Si3GeN4SeO (space group P1, No. 1), biaxial ε_∥ = +1.5%, (100) plane by PBE0@PBE → calculated bandgap 5.61 eV
CaCd2P2 (space group P-3m1), at 6 GPa by HSE06 → calculated bandgap 1.88 eV [experiment: CaCd2P2 (P-3m1) at ambient pressure: band gap 1.58 eV (powder, photoluminescence)]
β-AgLi (space group Pm-3m, No. 221) by WC → calculated bandgap 0.00 eV
GaInS2 (space group P-3m1, No. 164) by HSE06@PBE → calculated bandgap 1.79 eV
sodium sulfide (space group P63/mmc, No. 194), under 2 GPa by HSE06@PBE → calculated bandgap 2.85 eV
OsCa2H6 (space group Fm-3m, No. 225), biaxial ε_∥ = +1%, (110) plane by PBE → calculated bandgap 2.70 eV
MgCs4As2Cl12 (space group R-3m, No. 166) by PBE+D3(BJ) → calculated bandgap 3.15 eV
NaLi2H3 (space group P-3m1), -1% uniaxial strain along [11-20] by GW (G₀W₀@PBE) → calculated bandgap 5.81 eV
aluminum nitride, +1.2% uniaxial strain parallel to [11-20] by mBJ → calculated bandgap 5.12 eV [experiment: unstrained AlN (P63mc): band gap 6.0 eV (direct)]
cubic cesium lead bromide, -3% uniaxial strain parallel to [110] by LDA → calculated bandgap 1.37 eV
TlGaSTe (space group Pm) by HSE06@PBE → calculated bandgap 0.75 eV
cubic NaTaO3 (space group Pm-3m), +1% biaxial strain in the (001) plane by PBE → calculated bandgap 2.36 eV [experiment: unstrained NaTaO3 (orthorhombic, Pnma): band gap 4.1 eV (direct)]